## orthorhombic germanium monosulfide (Pnma, #62), nanosheet, 2 layers thick
r2SCAN meta-GGA results
valence band maximum below the vacuum level: 5.12 eV
expt.: GeS (orthorhombic layered, Pnma): ionisation energy 5.74 eV (XPS)

## YAlN2 (P3m1, #156)
PET-MAD-S 1.6+D3(BJ) (machine-learned potential) results
heat of formation: -1.51 eV atom⁻¹

## Ge2SSe (P21/m), sheet, 3 layers
LAK results
calculated smallest direct gap: 1.597 eV
expt.: bulk Ge2SSe (alloy, Pnma): smallest direct gap 1.38 eV (polarised absorption and photoreflectance)

## ordered Ta0.25Nb0.75As0.25P0.75 (Cm, #8)
DFT (PBEsol) results
lattice constant a: 11.85 angstrom
lattice parameter b: 3.352 angstrom
unit-cell edge length c: 6.685 angstrom
theoretical density: 8.179 g/cm^3
average nearest-neighbour interatomic distance: 2.523 angstrom
β (conventional cell): 106.4 deg